LDA run on PbSiSn₂ (space group R3m) finished: calculated energy band gap = 0.00 eV
LDA+U run on Cr₂Se₂Te, two-dimensional crystal, 180°-twisted bilayer, Te-on-Se stacking (remark: doubtful) finished: workfunction = 5.86 eV
r²SCAN+rVV10 run on MoTe2, sheet, two layers, turned 180°, Te over Mo finished: electron affinity (EA) = 3.94 eV
rev-vdW-DF2 run on SrPbPI, two-dimensional crystal (remark: doubtful) finished: electron affinity (EA) = 5.20 eV
GGA-PBE run on Mg2Zn2S3Te (space group Pmm2) finished: volume per atom = 23.9 A^3/atom
MACE-MPA-0 (machine-learned potential) run on In₃GaAl₂Sb₃As₃ (space group Pmm2), superlattice, 1/1 stacking finished: bulk elastic modulus = 50 GPa
rVV10 run on TaNbS₂Te₂ (space group P3m1) (remark: doubtful: the average over energy may be far from the value at the Fermi level itself, and can even change the other way) finished: density of electronic states g(E) within roughly 0.4 eV on either side of the Fermi level = 0.743 states/eV per atom
SevenNet-0 (machine-learned potential) run on AlFeCo2 (space group P4/mmm) finished: formation energy from the elements = -0.32 eV/atom [lab value: AlFeCo2 (alloy, Pm-3m): formation enthalpy = -90 kJ/mol (298 K, high-temperature direct synthesis calorimetry)]
r²SCAN run on WN (space group P63/mmc) finished: density of electronic states g(E) within roughly 0.4 eV on either side of the Fermi level = 0.306 states/eV per atom
PET-MAD-S 1.6 (machine-learned potential) run on CdMgZn₂S₄ (space group P-42m) finished: shear modulus (VRH average) = 24.86 GPa, VRH Young's modulus = 66.35 GPa, elastic stiffness coefficient c11 = 84.80 GPa, elastic stiffness coefficient c12 = 56.61 GPa, elastic stiffness coefficient c13 = 57.27 GPa, elastic stiffness coefficient c33 = 89.94 GPa
GGA-PBE run on Pb₂Sn₂SeSTe₂ (space group P4/mmm), superlattice, 1/1 stacking finished: volume per atom = 31.6 A^3/atom
GGA-PBE run on ordered CdTe₀.₅Se₀.₅ (space group P4/nmm), superlattice, 4/4 stacking finished: calculated energy band gap = 0.00 eV